Calculated properties

According to GGA-PBEsol, PdNiGe2 [P21/m] has a volume of 14.5 Å³/atom.
According to GW (G0W0 from PBE), Al3PAsSb [Imm2, #44] has a calculated direct gap Eg,dir of 1.901 eV.
In the lab, ScAuGe (P63mc) shows a volume of 18.34 Å³/atom (diffraction). At the GGA-PBE level, ScAuGe [P4/nmm, #129] shows a volume of 22.2 Å³/atom.
At the PET-MAD-S 1.6 (machine-learned potential) level, ordered Sn0.5Ge0.5O2 [P21/c, #14] (ε_biax = +1.6% in the (001) plane) shows a volume of 10.0 Å³/atom.